PBEsol gives cubic RuAl$_{3}$Sc$_{4}$ (Im$\bar{3}$m) a density of states within about 0.2 eV of the Fermi level of 0.603 states/eV per atom, a shear modulus (Hill average) of 59.01 GPa, a Young's modulus (Hill average) of 148.0 GPa, an elastic constant C11 of 136.2 GPa, an elastic constant C12 of 82.38 GPa and an elastic constant C44 of 99.02 GPa.

PBEsol gives In3AlP3As (P3m1) (remark: doubtful) a long-wavelength refractive index (mean over directions) of 3.361.

WC gives tetragonal SnS$_{2}$ (I$\bar{4}$2d) a computed smallest direct gap of 1.716 eV. When SnS2 (P-3m1) is measured, the smallest direct gap is 2.88 eV (optical measurement).

GFN1-xTB (tight binding) predicts that γ-CuBr has a bulk modulus of 51 GPa. Experimentally, it has a bulk modulus of 36.6 GPa (powder, high-pressure neutron diffraction).